formula	space group	expt.	functional	result
orthorhombic GaO (gallium(II) oxide)	Imm2	-	Boltzmann equation in r2SCAN	coherence fraction κC/(κP + κC) at 300 K from r2SCAN BTE calculations 0.20 %; lattice thermal conductivity anisotropy ratio κ_max/κ_min at 300 K (BTE, r2SCAN) 1.89; lattice thermal conductivity along the least conductive direction at 300 K (BTE, r2SCAN) 22.82 W/mK; average phonon broadening relative to mode frequency at 300 K from the BTE with the r2SCAN functional 0.77 %; orientationally averaged κ_lat at 300 K from r2SCAN 32.7 W/mK
tetragonal Ga2SiS	I-42d	-	Boltzmann equation in r2SCAN	coherence fraction κC/(κP + κC) at 300 K from r2SCAN BTE calculations 1.51 %; lattice thermal conductivity anisotropy ratio κ_max/κ_min at 300 K (BTE, r2SCAN) 1.04; lattice thermal conductivity along the least conductive direction at 300 K (BTE, r2SCAN) 12.84 W/mK; average phonon broadening relative to mode frequency at 300 K from the BTE with the r2SCAN functional 1.45 %; κl,avg (300 K, phonon BTE, r2SCAN) 13.02 W/mK
tetragonal ZnAl2GeN4	I-42m	-	Boltzmann equation in r2SCAN	coherence fraction κC/(κP + κC) at 300 K from r2SCAN BTE calculations 0.23 %; lattice thermal conductivity anisotropy ratio κ_max/κ_min at 300 K (BTE, r2SCAN) 1.11; lattice thermal conductivity along the least conductive direction at 300 K (BTE, r2SCAN) 73.56 W/mK; average phonon broadening relative to mode frequency at 300 K from the BTE with the r2SCAN functional 0.43 %; orientationally averaged κ_lat at 300 K from r2SCAN 79.0 W/mK
tetragonal Cu2MgSiTe4	I-42m	-	Boltzmann equation in r2SCAN+rVV10	coherence fraction κC/(κP + κC) at 300 K from r2SCAN BTE calculations 1.12 %; lattice thermal conductivity anisotropy ratio κ_max/κ_min at 300 K (BTE, r2SCAN) 1.26; lattice thermal conductivity along the least conductive direction at 300 K (BTE, r2SCAN) 5.19 W/mK; average phonon broadening relative to mode frequency at 300 K from the BTE with the r2SCAN functional 1.26 %; r²SCAN+rVV10 κl,avg at T = 300 K 6.08 W/mK
monoclinic Ba2VBr6	P2_1/c	-	Boltzmann equation in r2SCAN+rVV10	coherence fraction κC/(κP + κC) at 300 K from r2SCAN BTE calculations 18.00 %; average phonon broadening relative to mode frequency at 300 K from the BTE with the r2SCAN functional 3.19 %
orthorhombic Zn3Ti2O7	Cmc2_1	-	Boltzmann equation in r2SCAN	coherence fraction κC/(κP + κC) at 300 K from r2SCAN BTE calculations 32.48 %; maximum-to-minimum directional phonon thermal conductivity ratio at 300 K from the r²SCAN functional 1.13; r2SCAN phonon thermal conductivity κph in the direction of poorest heat conduction at 300 K 2.73 W/mK; mean phonon Γ/ω (r2SCAN, 300 K) 4.8 %; κl,avg (300 K, phonon BTE, r2SCAN) 2.93 W/mK
Mn3WO6	R-3	-	Boltzmann equation in r2SCAN	coherence fraction κC/(κP + κC) at 300 K from r2SCAN BTE calculations 36.95 %; average phonon broadening relative to mode frequency at 300 K from the BTE with the r2SCAN functional 6.86 %
rhombohedral Ca2AsI	R-3m	-	Boltzmann equation in r2SCAN+rVV10	coherence fraction κC/(κP + κC) at 300 K from r2SCAN BTE calculations 2.92 %; lattice thermal conductivity anisotropy ratio κ_max/κ_min at 300 K (BTE, r2SCAN) 1.79; lattice thermal conductivity along the least conductive direction at 300 K (BTE, r2SCAN) 1.60 W/mK; average phonon broadening relative to mode frequency at 300 K from the BTE with the r2SCAN functional 1.99 %; r²SCAN+rVV10 κl,avg at T = 300 K 2.45 W/mK
tetragonal Ga4SnSb2Se	I-42m	-	Boltzmann equation in r2SCAN+rVV10	coherence fraction κC/(κP + κC) at 300 K from r2SCAN BTE calculations 1.00 %; lattice thermal conductivity anisotropy ratio κ_max/κ_min at 300 K (BTE, r2SCAN) 1.21; lattice thermal conductivity along the least conductive direction at 300 K (BTE, r2SCAN) 9.67 W/mK; average phonon broadening relative to mode frequency at 300 K from the BTE with the r2SCAN functional 0.80 %; κl,avg (300 K, phonon BTE, r2SCAN) 11.00 W/mK
rhombohedral Y3InS6	R3	-	Boltzmann equation in r2SCAN	coherence fraction κC/(κP + κC) at 300 K from r2SCAN BTE calculations 8.00 %; lattice thermal conductivity anisotropy ratio κ_max/κ_min at 300 K (BTE, r2SCAN) 1.11; lattice thermal conductivity along the least conductive direction at 300 K (BTE, r2SCAN) 2.87 W/mK; average phonon broadening relative to mode frequency at 300 K from the BTE with the r2SCAN functional 2.60 %; orientationally averaged κ_lat at 300 K from r2SCAN 2.98 W/mK
2H-stannic sulfide	P-3m1	SnS2 (P-3m1): thermal conductivity 3.45 W/(m K) (nanostructure, 16 nm, in the basal plane, 295 K, microfabricated thermoelectric measurement platform)	Boltzmann equation in r2SCAN+rVV10	coherence fraction κC/(κP + κC) at 300 K from r2SCAN BTE calculations 0.75 %; lattice thermal conductivity anisotropy ratio κ_max/κ_min at 300 K (BTE, r2SCAN) 6.95; lattice thermal conductivity along the least conductive direction at 300 K (BTE, r2SCAN) 2.32 W/mK; average phonon broadening relative to mode frequency at 300 K from the BTE with the r2SCAN functional 1.90 %; r²SCAN+rVV10 κl,avg at T = 300 K 11.54 W/mK
monoclinic Y4CuI5	C2/m	-	Boltzmann equation in r2SCAN	coherence fraction κC/(κP + κC) at 300 K from r2SCAN BTE calculations 6.69 %; average phonon broadening relative to mode frequency at 300 K from the BTE with the r2SCAN functional 2.09 %
triclinic Ba2Y2Zn8O13	P1	-	Boltzmann equation in r2SCAN	coherence fraction κC/(κP + κC) at 300 K from r2SCAN BTE calculations 28.38 %; lattice thermal conductivity anisotropy ratio κ_max/κ_min at 300 K (BTE, r2SCAN) 1.37; lattice thermal conductivity along the least conductive direction at 300 K (BTE, r2SCAN) 1.36 W/mK; average phonon broadening relative to mode frequency at 300 K from the BTE with the r2SCAN functional 3.74 %; orientationally averaged κ_lat at 300 K from r2SCAN 1.63 W/mK
monoclinic RbPO3 (rubidium polyphosphate)	P2_1/c	-	Boltzmann equation in r2SCAN	coherence fraction κC/(κP + κC) at 300 K from r2SCAN BTE calculations 10.00 %; lattice thermal conductivity anisotropy ratio κ_max/κ_min at 300 K (BTE, r2SCAN) 4.05; lattice thermal conductivity along the least conductive direction at 300 K (BTE, r2SCAN) 0.99 W/mK; average phonon broadening relative to mode frequency at 300 K from the BTE with the r2SCAN functional 3.30 %; orientationally averaged κ_lat at 300 K from r2SCAN 2.12 W/mK
rock-salt yttrium(III) nitride	-	-	Boltzmann equation in r2SCAN	coherence fraction κC/(κP + κC) at 300 K from r2SCAN BTE calculations 0.74 %; lattice thermal conductivity anisotropy ratio κ_max/κ_min at 300 K (BTE, r2SCAN) 1.00; lattice thermal conductivity along the least conductive direction at 300 K (BTE, r2SCAN) 21.26 W/mK; average phonon broadening relative to mode frequency at 300 K from the BTE with the r2SCAN functional 1.77 %; κl,avg (300 K, phonon BTE, r2SCAN) 21.26 W/mK; r²SCAN κl,avg at T = 300 K and grain size d = 50 nm 11.1 W/mK
monoclinic CdBiP	C2	-	Boltzmann equation in r2SCAN+rVV10	coherence fraction κC/(κP + κC) at 300 K from r2SCAN BTE calculations 4.00 %; average phonon broadening relative to mode frequency at 300 K from the BTE with the r2SCAN functional 2.50 %
orthorhombic perovskite strontium tin oxide	Pnma	thermal conductivity 4.5 W/(m K) (polycrystal, 295 K)	Boltzmann equation in r2SCAN	coherence fraction κC/(κP + κC) at 300 K from r2SCAN BTE calculations 9.37 %; lattice thermal conductivity anisotropy ratio κ_max/κ_min at 300 K (BTE, r2SCAN) 1.04; lattice thermal conductivity along the least conductive direction at 300 K (BTE, r2SCAN) 4.84 W/mK; average phonon broadening relative to mode frequency at 300 K from the BTE with the r2SCAN functional 2.64 %; orientationally averaged κ_lat at 300 K from r2SCAN 4.96 W/mK
GaP (gallium monophosphide)	-	thermal conductivity 110 W/(m K) (298 K, undoped)	Boltzmann equation in r2SCAN+rVV10	coherence fraction κC/(κP + κC) at 300 K from r2SCAN BTE calculations 0.41 %; lattice thermal conductivity anisotropy ratio κ_max/κ_min at 300 K (BTE, r2SCAN) 1.00; lattice thermal conductivity along the least conductive direction at 300 K (BTE, r2SCAN) 106.58 W/mK; average phonon broadening relative to mode frequency at 300 K from the BTE with the r2SCAN functional 0.52 %; κl,avg (300 K, phonon BTE, r2SCAN) 106.58 W/mK; orientationally averaged lattice contribution to the thermal conductivity for a crystallite size of 50 nm at 300 K (vdW-corrected r2SCAN) 15.7 W/mK
monoclinic CuAlTeSe	Cc	-	Boltzmann equation in r2SCAN	coherence fraction κC/(κP + κC) at 300 K from r2SCAN BTE calculations 1.27 %; lattice thermal conductivity anisotropy ratio κ_max/κ_min at 300 K (BTE, r2SCAN) 1.17; r2SCAN phonon thermal conductivity κph in the direction of poorest heat conduction at 300 K 6.10 W/mK; average phonon broadening relative to mode frequency at 300 K from the BTE with the r2SCAN functional 1.55 %; κl,avg (300 K, phonon BTE, r2SCAN) 6.57 W/mK
HoAlO3	Pnma	-	Boltzmann equation in r2SCAN	coherence fraction κC/(κP + κC) at 300 K from r2SCAN BTE calculations 4.74 %; maximum-to-minimum directional phonon thermal conductivity ratio at 300 K from the r²SCAN functional 1.26; r2SCAN phonon thermal conductivity κph in the direction of poorest heat conduction at 300 K 10.0 W/mK; mean phonon Γ/ω (r2SCAN, 300 K) 1.5 %; κl,avg (300 K, phonon BTE, r2SCAN) 11.53 W/mK
monoclinic ZrMo2O8 (zirconium(IV) molybdate)	C2/m	-	Boltzmann equation in r2SCAN+rVV10	coherence fraction κC/(κP + κC) at 300 K from r2SCAN BTE calculations 22.00 %; lattice thermal conductivity anisotropy κ_max/κ_min at 300 K (dispersion-corrected r2SCAN) 1.75; lattice thermal conductivity along the least conductive direction at 300 K (BTE, r2SCAN) 1.46 W/mK; mode-averaged phonon linewidth normalized by frequency at 300 K in r2SCAN with van der Waals corrections 5.0 %; κl,avg (300 K, phonon BTE, r2SCAN) 2.00 W/mK
tetragonal In2Se2S	I4_1md	-	Boltzmann equation in r2SCAN	coherence fraction κC/(κP + κC) at 300 K from r2SCAN BTE calculations 8.33 %; lattice thermal conductivity anisotropy ratio κ_max/κ_min at 300 K (BTE, r2SCAN) 1.14; lattice thermal conductivity along the least conductive direction at 300 K (BTE, r2SCAN) 1.23 W/mK; average phonon broadening relative to mode frequency at 300 K from the BTE with the r2SCAN functional 5.57 %; orientationally averaged κ_lat at 300 K from r2SCAN 1.34 W/mK
BaCu2SnSe4	Ama2	-	Boltzmann equation in r2SCAN	coherence fraction κC/(κP + κC) at 300 K from r2SCAN BTE calculations 13.14 %; lattice thermal conductivity anisotropy ratio κ_max/κ_min at 300 K (BTE, r2SCAN) 1.41; lattice thermal conductivity along the least conductive direction at 300 K (BTE, r2SCAN) 0.96 W/mK; average phonon broadening relative to mode frequency at 300 K from the BTE with the r2SCAN functional 4.93 %; orientationally averaged κ_lat at 300 K from r2SCAN 1.17 W/mK
Mg3ZnS4	P-43m	-	Boltzmann equation in r2SCAN	coherence fraction κC/(κP + κC) at 300 K from r2SCAN BTE calculations 1.53 %; lattice thermal conductivity anisotropy ratio κ_max/κ_min at 300 K (BTE, r2SCAN) 1.00; lattice thermal conductivity along the least conductive direction at 300 K (BTE, r2SCAN) 17.72 W/mK; mean phonon Γ/ω (r2SCAN, 300 K) 0.8 %; κl,avg (300 K, phonon BTE, r2SCAN) 17.72 W/mK
monoclinic Cu2ZnSiTe2Se2	C2	-	Boltzmann equation in r2SCAN	coherence fraction κC/(κP + κC) at 300 K from r2SCAN BTE calculations 1.43 %; lattice thermal conductivity anisotropy ratio κ_max/κ_min at 300 K (BTE, r2SCAN) 1.17; lattice thermal conductivity along the least conductive direction at 300 K (BTE, r2SCAN) 5.19 W/mK; mean phonon Γ/ω (r2SCAN, 300 K) 1.7 %; κl,avg (300 K, phonon BTE, r2SCAN) 5.75 W/mK
trigonal NaBiGeTe3	P3m1	-	Boltzmann equation in r2SCAN+rVV10	coherence fraction κC/(κP + κC) at 300 K from r2SCAN BTE calculations 21.52 %; lattice thermal conductivity anisotropy ratio κ_max/κ_min at 300 K (BTE, r2SCAN) 2.03; lattice thermal conductivity along the least conductive direction at 300 K (BTE, r2SCAN) 0.49 W/mK; average phonon broadening relative to mode frequency at 300 K from the BTE with the r2SCAN functional 4.87 %; κl,avg (300 K, phonon BTE, r2SCAN) 0.83 W/mK
Ga2TeS2	I41md	-	Boltzmann equation in r2SCAN+rVV10	coherence fraction κC/(κP + κC) at 300 K from r2SCAN BTE calculations 1.85 %; lattice thermal conductivity anisotropy ratio κ_max/κ_min at 300 K (BTE, r2SCAN) 1.06; lattice thermal conductivity along the least conductive direction at 300 K (BTE, r2SCAN) 4.41 W/mK; average phonon broadening relative to mode frequency at 300 K from the BTE with the r2SCAN functional 1.08 %; κl,avg (300 K, phonon BTE, r2SCAN) 4.50 W/mK
corundum-type Mg4Ta2O9	P-3c1	-	Boltzmann equation in r2SCAN	coherence fraction κC/(κP + κC) at 300 K from r2SCAN BTE calculations 6.66 %; lattice thermal conductivity anisotropy ratio κ_max/κ_min at 300 K (BTE, r2SCAN) 1.13; lattice thermal conductivity along the least conductive direction at 300 K (BTE, r2SCAN) 7.55 W/mK; mean phonon Γ/ω (r2SCAN, 300 K) 1.6 %; κl,avg (300 K, phonon BTE, r2SCAN) 7.87 W/mK
M'-lutetium orthotantalate	-	-	Boltzmann equation in r2SCAN	coherence fraction κC/(κP + κC) at 300 K from r2SCAN BTE calculations 7.07 %; lattice thermal conductivity anisotropy ratio κ_max/κ_min at 300 K (BTE, r2SCAN) 2.05; r2SCAN phonon thermal conductivity κph in the direction of poorest heat conduction at 300 K 2.99 W/mK; average phonon broadening relative to mode frequency at 300 K from the BTE with the r2SCAN functional 2.28 %; κl,avg (300 K, phonon BTE, r2SCAN) 4.81 W/mK
monoclinic Ba3SrMg4F16	Cm	-	Boltzmann equation in r2SCAN	coherence fraction κC/(κP + κC) at 300 K from r2SCAN BTE calculations 50.00 %; lattice thermal conductivity anisotropy ratio κ_max/κ_min at 300 K (BTE, r2SCAN) 1.30; lattice thermal conductivity along the least conductive direction at 300 K (BTE, r2SCAN) 1.03 W/mK; average phonon broadening relative to mode frequency at 300 K from the BTE with the r2SCAN functional 7.90 %; orientationally averaged κ_lat at 300 K from r2SCAN 1.23 W/mK
alpha-quartz silicon(IV) oxide	-	thermal conductivity 8.8 W/(m K) (quartz, 283 K)	Boltzmann equation in r2SCAN	coherence fraction κC/(κP + κC) at 300 K from r2SCAN BTE calculations 6.00 %; lattice thermal conductivity anisotropy ratio κ_max/κ_min at 300 K (BTE, r2SCAN) 1.77; lattice thermal conductivity along the least conductive direction at 300 K (BTE, r2SCAN) 4.76 W/mK; mean phonon Γ/ω (r2SCAN, 300 K) 1.8 %; orientationally averaged κ_lat at 300 K from r2SCAN 5.98 W/mK
rhombohedral CdGaAsS	R3m	-	Boltzmann equation in r2SCAN	coherence fraction κC/(κP + κC) at 300 K from r2SCAN BTE calculations 0.00 %; lattice thermal conductivity anisotropy ratio κ_max/κ_min at 300 K (BTE, r2SCAN) 1.21; lattice thermal conductivity along the least conductive direction at 300 K (BTE, r2SCAN) 12.09 W/mK; average phonon broadening relative to mode frequency at 300 K from the BTE with the r2SCAN functional 0.90 %; orientationally averaged κ_lat at 300 K from r2SCAN 13.77 W/mK